Computed values

| Formula | Symmetry | System | Theory | Remark | Result | measured |
|---|---|---|---|---|---|---|
| FeIr2Al4 | P4_2/mmc | - | BLYP | - | density of states within about 0.4 eV of the Fermi level 0.339 states/eV per atom | - |
| cubic lanthanum gallate | - | - | PBEsol+D3 | - | calculated band gap 3.3 eV | LaGaO3 (Pnma): band gap = 4.4 eV |
| Hf2CrMn3 | R-3m | - | DFT-PBEsol | - | volume 14 Å³ per atom | - |
| InPd4BiSb2 | Cc | - | PBEsol+DMFT | - | largest lasting moment of a d shell in the paramagnet 0.022 μB; largest instantaneous moment of a d shell 0.717 μB; mass enhancement of the quasiparticles 1.014 | - |
| Al6BAs7 | R3m | - | MS1 | doubtful: it includes the strain energy of another functional's geometry | formation energy -0.4 eV per atom | - |
| C11H7N | P2_1 | +1.5% equibiaxial strain in (001) | r2SCAN+D3(BJ) | - | electron effective mass 3.23 electron masses | - |
| InMnVF6 | P312 | -3.6% axial strain along [11-20] at fixed cross-section | PBEsol+DMFT | - | largest lasting moment of a d shell in the paramagnet 4.909 μB; largest instantaneous moment of a d shell 4.918 μB | - |
| Ti3Pt4Bi4 | I-42m | - | DFT-PBEsol | - | volume 22 Å³ per atom | - |
| TaNbN2 | Imm2 | - | PET-MAD-S 1.6 (machine-learned potential) | - | volume 11 Å³ per atom | - |
| C12H10Cl2CdN2O4 | P-1 | - | HSE06+D3 | - | volume 11 Å³ per atom | - |
| CrFe6Ge6 | P6/mmm | - | PET-OMat-S (machine-learned potential) | - | bulk modulus 128 GPa | - |
| Be3ZnTe3S | Imm2 | Cm-type order, 42% pairs of dissimilar atoms | hybrid DFT (HSE06) | - | calculated band gap 2.6 eV | - |
| COSe | R3m | - | DFT (LDA) | - | electron effective mass 1.12 electron masses | - |
| bismuth oxyfluoride | R-3m | pressurized to 3 GPa | DFT (LDA) | - | calculated band gap 2.9 eV | BiOF (P4/nmm) at ambient pressure: band gap = 3.93 eV (powder, diffuse reflectance) |
| ScPd2Ga4 | R-3m | -1% uniaxial strain along [11-20] | HSE12s | - | calculated band gap 0.0 eV | - |
| NbMo7 | P4/mmm | sheared by +3.6% between the [100] and [001] axes | DFT (r2SCAN) | - | mean distance to the nearest neighbour 2.696 Å; shortest distance from Nb to its first shell of neighbours 2.708 Å; longest distance from Nb to its first shell of neighbours 2.803 Å | - |